Simulation summary

A Ti atom occupying an Al lattice site (Ti(Al)) (site 3 of 4) in Al₄BAs₅ (space group Cm) (1 in 12) was studied in GGA-PBE (remark: doubtful: the moment doesn't fit the electron count, so bands are partly filled on this k-mesh), where its calculated largest Eg near the Fermi energy equals 0.366 eV and its calculated E_LUMO − E_HOMO equals 0.000 eV.

Within GGA-PBE, CoNiSi₂ (space group P2₁) is found to have an average volume per atom of 11.1 Å^3/atom.

Mg₃ZnSn₂O₈ (space group R3̄m) was studied in r2SCAN+D3(BJ)-ATM (remark: doubtful), where its hole eff. mass (directional harmonic avg.) equals 1.879 mₑ.

Zn₃CdSe₄ (space group P4̄3m) was studied in PET-OMAD-S (machine-learned potential), where its highest zone-center phonon frequency of the computed cell equals 209.4 cm-1 and its mixing energy relative to CdSe and ZnSe in the F4̄3m structure equals 11.31 meV per atom.

Within LDA (VWN), the (110) surface of L10 FePt (space group P4/mmm) (9.5 Å film) is found to have a net spin moment of 1.66 μB per atom.

Experiment gives the (10-10) surface of GaN (P63mc) an electron affinity of 4.06 eV ((10-10) face, scanning tunnelling spectroscopy in vacuum). Within r²SCAN, a (101̄0)-oriented wurtzite gallium mononitride surface (space group P6₃mc) (11.0 Å film) is found to have an EA of 3.83 eV.

Y₃Ag₃Pb₂Si (space group P6̄2m) was studied in GGA-PBE (remark: doubtful: the average over energy may be far from the value at the Fermi level itself, and can even change the other way), where its density of states within about 0.4 eV of the Fermi energy equals 0.254 states/eV per atom.

Within RPBE, a (100)-oriented WMoSi₄ surface (space group C2/m) (11.7 Å film) (remark: doubtful: it includes the strain energy of another functional's geometry) is found to have a surface energy per unit area of 2.41 J/m2.

A neutral Ge antisite on the Ru site (Ge(Ru)) (next to 1 Ge, 6 Ru and 6 Si) in Ru₄GeSi₃ (space group R3) (32-atom cell) was studied in GGA-PBEsol, where its average outward breathing displacement of the defect's nearest neighbours equals 0.025 angstrom and its greatest distance moved by any host atom equals 0.234 angstrom.

A neutral Ge vacancy in Hf3Ge2 (space group P4/mbm) (30-atom cell) was studied in r²SCAN, where its density of states within about 0.4 eV of the Fermi energy equals 0.638 states/eV per atom.

Experimentally, LiPtF6 (R-3) has a = 5.024, c = 13.623 Å. LiPtF6 (space group R-3) was studied in GGA-PBE, where its unit-cell parameter a equals 5.179 angstrom and its lattice parameter c equals 13.68 angstrom.

Measurements on BaSnO3 (Pm-3m) find a = 4.116 Å (cubic perovskite) and a density of 7.24 g/cm³ (cubic, 298 K). Within GGA-PBEsol, cubic barium metastannate is found to have a unit-cell parameter a of 4.135 angstrom, a crystal density of 7.141 g/cm3, an average nearest-neighbor distance ⟨dNN⟩ of 2.239 angstrom and an average distance between Sn and its 6 nearest neighbours of 2.067 angstrom.

Sc₂AlN₃ (space group I4/mmm) was studied in r²SCAN, where its K0 equals 219 GPa.

YInTe₂Cl₂ (space group Pc) was studied in PBE+D3(BJ) (remark: doubtful), where its conduction-band effective mass equals 1.17 mₑ.

Within PBE+D3(BJ), a (112̄0)-oriented CuGaSTe surface (space group R3m) (6.0 Å film) is found to have a calculated minimum direct energy gap of 0.362 eV.

A 2D slab of ScSbSeTe₂ (space group R3m) (1 layer) was studied in PBE+D3(BJ), where its cleaving energy equals 0.60 J/m2.